Computed values

crystal  symmetry  case  lab value  theory  remark  result
ordered NiSi0.75Ge0.25  Pm  -  -  GGA-PBEsol  doubtful: it includes the strain energy of another functional's geometry  E_f -0.52 eV atom⁻¹
Ga4C  P-43m  P = 8 GPa  -  r2SCAN meta-GGA  -  unit-cell parameter a 4.172 Å; crystal density 6.653 g/cc; mean NN distance 2.002 Å; shortest bond length from Ga to its first coordination sphere 2.002 Å; d_max from Ga to its first coordination shell 2.002 Å; relative volume change -8.436 %
yellow-phase CsPbI3  -  -  a = 10.45, b = 4.796, c = 17.76 Å (295 K, diffraction, on the paper's own axes)  GGA-PBEsol  -  crystal density 5.484 g/cc; mean NN distance 3.291 Å; unit-cell parameter a 10.41 Å; b-axis lattice constant 4.758 Å; c-axis lattice parameter 17.63 Å; d_min(Pb–any atom) 3.078 Å
TaMoO4  -  sheet, biaxial in-plane strain ε = -1.5%  -  GGA-PBEsol  -  mean NN distance 2.023 Å; out-of-plane distance between the outermost atoms 2.407 Å; shortest bond length from O to its first coordination sphere 2.021 Å; d_max from O to its first coordination shell 2.052 Å
TiN  -  -  volume = 9.51 Å³/atom (diffraction)  PET-MAD-S 1.6 (machine-learned potential)  -  volume 9.5 Å3/atom
W2MoSi6  Fmmm  -  -  LAK  doubtful: it includes the strain energy of another functional's geometry  E_f -0.27 eV atom⁻¹
MnCoF2Cl2  Cmmm  -  -  MACE-MPA-0 (machine-learned potential)  without LO-TO splitting  highest Γ-point phonon frequency 415 1/cm
Ge2Si3  R-3m  -  -  PET-MAD-S 1.6 (machine-learned potential)  -  volume 21.1 Å3/atom
ordered Ga0.5Al0.5  Pm-3m  -  -  DFT-LDA  doubtful: it includes the strain energy of another functional's geometry  E_f 0.08 eV atom⁻¹
zinc-blende ZnS  -  -  band gap = 3.6 eV (sphalerite, at Γ)  HSE06@PBE  -  calculated min. direct gap 3.413 eV
ordered Cd0.75Zn0.25Se  Pm  P = 8 GPa  -  GGA-PBEsol  -  d_max from Zn to its first coordination shell 2.387 Å; relative volume change -10.72 %
MnCoNi6  C2/m  -0.5% biaxial strain in the (001) plane  -  MACE-MPA-0 (machine-learned potential)  -  volume 11.1 Å3/atom